| formula | symmetry | case | method | remark | result | measured |
|---|---|---|---|---|---|---|
| Au2Ti | #139 | (001)-plane biaxial strain: -0.8% | DFT (r2SCAN) | - | density of states within about 0.2 eV of the Fermi energy 0.446 states/eV per atom; average band velocity magnitude at EF 3.457 10⁵ m/s; spin polarization ratio near the Fermi energy 44.68 %; largest local spin magnetic moment μ_spin 0.459 μ_B; E_strain 1.682 meV/atom; mean in-plane normal stress in the tension-positive convention -1.917 GPa | - |
| CoFeSi4 | #166 | - | LAK | - | density of states within about 0.2 eV of the Fermi energy 0.554 states/eV per atom | - |
| Pt7Au | Fm-3m | - | EAM (force field) | - | softest optical mode frequency at q = 0 (negative if unstable) 61.46 1/cm | - |
| InAgBr2I2 | #10 | - | MACE-MPA-0+D3(BJ) (machine-learned potential) | without LO-TO splitting | ω_max(Γ) 186 1/cm | - |
| NbTaC | #10 | - | DFT (PBE) | doubtful: it includes the strain energy of another functional's geometry | heat of formation -0.6 eV atom⁻¹ | - |
| cubic HgTe | #216 | - | MACE-MPA-0+D3(BJ) (machine-learned potential) | - | volume 35 Å³/atom | volume 33.85 Å³/atom (diffraction) |
| Zn5SnS6 | #156 | - | DFT (PBE) | - | orientationally averaged effective hole mass (harmonic average) 0.555 m_e | - |
| InTe | P63/mmc | - | DFT (LDA) | doubtful | average band velocity magnitude at EF 7.157 10⁵ m/s | - |